Computed values

[DFT-PBEsol] GeSi5 (P3m1, No. 156), (0001) in-plane biaxial strain of +0.75%: lowest zone-centre optic mode frequency (negative when imaginary) = 82.92 cm⁻¹
[DFT-PBE] HgZn3Se2Te2 (P3m1): average volume per atom = 28.2 Å3/atom
[MACE-MPA-0 (machine-learned potential)] barium calcium zirconium oxide BaCaZr2O6 (Pmm2, No. 25): average volume per atom = 15.1 Å3/atom
[DFT-r2SCAN] antifluorite K2Se (Fm-3m) (remark: doubtful): harmonic mean of the directional hole effective masses = 8.359 m_0
[PBE+U] nickel tungsten oxide Ni2WO6 (P42/mnm, No. 136): E_form = -1.47 eV per atom
[DFT-PBEsol] HfTiV2O8 (C222): net spin moment = 0.16 Bohr magnetons per atom
[WC] nickel platinum silicide NiPt6Si (P4/mmm, No. 123) (remark: doubtful): maximum spin magnetic moment on a single atom = 0.443 μB
[GFN1-xTB (tight binding)] Si4Ge3C (P-43m, No. 215), (001) in-plane biaxial strain of -1.5%: density of states at the Fermi level = 0.119 states/eV per atom, strain energy = 3.965 meV/atom, mean in-plane stress (negative in compression) = -2.168 GPa
[DFT-PBEsol] TaNbN2 (P-6m2), at 12 GPa: lattice constant a = 2.921 Å, cell length c = 5.476 Å, density = 12.38 g/cm3, mean nearest-neighbour distance = 2.171 Å, shortest N nearest-neighbour distance = 2.169 Å, d_max from N to its first coordination shell = 2.175 Å
[PET-OMat-S (machine-learned potential)] LiNbO3 (lithium niobate) (C2/m, No. 12), under uniaxial strain of -0.8% in the [010] direction: strain energy = 0.420 meV/atom, uniaxial stress (tension positive) = -1.241 GPa
[MACE-MPA-0+D3(BJ) (machine-learned potential)] MgCd2SnO4 (Amm2) (remark: doubtful: it relaxed to a cell whose proportions differ from the given one's by over 8%): average volume per atom = 14.6 Å3/atom
[GFN1-xTB (tight binding)] W4S7Te (Cm), +1.6% uniaxial strain along [100]: effective mass of electrons = 0.97 m_0
[SevenNet-l3i5 (machine-learned potential)] cubic perovskite RbZnF3 (Pm-3m): average volume per atom = 14.7 Å3/atom [experiment: RbZnF3 (P63/mmc): volume 14.50 Å³/atom (diffraction)]
[optB86b-vdW] ordered Hf0.25Ti0.75N (R-3m, No. 166), under uniaxial strain of -1% in the [0001] direction: computed bandgap = 0.00 eV
[HSE06@PBE] cadmium zinc hafnium oxide CdZnHf2O6 (R3, No. 146): computed bandgap = 5.05 eV
[GW (G0W0 from PBE)] rock-salt LiBr (Fm-3m): computed bandgap = 7.43 eV [experiment: band gap 7.9 eV]